Simulation summary

formula & symmetry & system & experiment & theory & remark & result \\
\hline
ZnO & - & Au migration by the interstitial mechanism, wurtzite, charge +1 & - & r²SCAN & this method missed its lab check & energy barrier for migration in three dimensions 1.05 eV \\
C$_{10}$H$_8$Dy$_2$N$_4$O$_{14}$S & #15 & N vacancy ($\mathrm{V_{N}}$), site (0.11, 0.29, 0.11), multiplicity 8, Wyckoff letter f & - & r2SCAN+rVV10 with HSE06 band edges & - & 0–0 transition energy for hole capture starting from charge state -1 3.37 eV; d$_{FC}$ (hole capture, initial charge state -1) 0.86 eV; average phonon energy ⟨ħω⟩ for hole trapping at a defect of charge -1 136 meV; classical barrier for nonradiative hole capture in charge state -1 1.83 eV; emission peak energy for radiative hole capture in charge state -1 2.51 eV; PL band width W(300 K) for hole capture by the -1 state 0.81 eV \\
sapphire (Al$_2$O$_3$) & - & H-Si pair ($\mathrm{H_{i}}$–$\mathrm{Si_{Al}}$) & - & HSE06 & shallow levels aren't counted & q$_{max}$ (most positive stable charge) 2 e \\
GdV$_{0.5}$Al$_{0.5}$O$_3$ & #62 & configurationally random alloy & - & r2SCAN+U & - & heat of mixing 10.2 meV atom⁻¹; regular solution parameter Ω 0.205 eV per shared site; total spin moment per atom 1.20 μB per atom; density 7.40 g/cc; excess volume relative to Vegard's law 0.2 % \\
La$_6$AsTe$_3$S$_2$ & #12 & (0 1 0) surface plane, terminated by La$_2$TeS over La$_2$AsTe & - & r2SCAN+rVV10 & - & scalar surface stress ½ Tr f (positive if tensile) 1.0 N/m \\
Nb$_5$Se$_4$ & #87 & (1 1 0) surface plane, terminated by Se over Nb & - & r²SCAN & - & scalar surface stress ½ Tr f (positive if tensile) -0.9 N/m \\
GaAl$_2$Te$_3$ & #12 & - & - & r2SCAN+rVV10 & - & formation energy from the elements -0.43 eV/atom \\
Cu(OH)F & #14 & (0 1 0) surface plane, terminated by OH over CuF, from the bulk band edges & - & HSE06 & - & ionization potential (IP) 7.72 eV \\
beta-SnSe & #63 & (1 3 1) surface plane, terminated by Sn over Se, from the bulk band edges & SnSe (orthorhombic (GeS-type, Pnma)): electron affinity = 4.03 eV ((100) face, photoemission plus optical absorption) & HSE06 & - & electron affinity 4.14 eV \\
LiInMo$_3$O$_8$ & #156 & Sn at the In position ($\mathrm{Sn_{In}}$) & - & DD-RSH-CAM & further charges may be stable & charge-state transition level (+1/0) referenced to the VBM 2.43 eV; donor ionization energy (+1/0) 0.71 eV \\
baddeleyite-type HfO$_2$ & - & Zr-In pair ($\mathrm{Zr_{Hf}}$–$\mathrm{In_{Hf}}$) & - & HSE06 & the host may rearrange around In_Hf(+1) & E$_{bind}$ (positive if bound) for Fermi level at the host's own trapped hole's level -0.03 eV \\
hexagonal BN & - & diffusion of interstitial S, net charge 0 & - & HSE06 & this method missed its lab check & migration energy barrier E$_m$ within the (0 0 1) plane 0.14 eV \\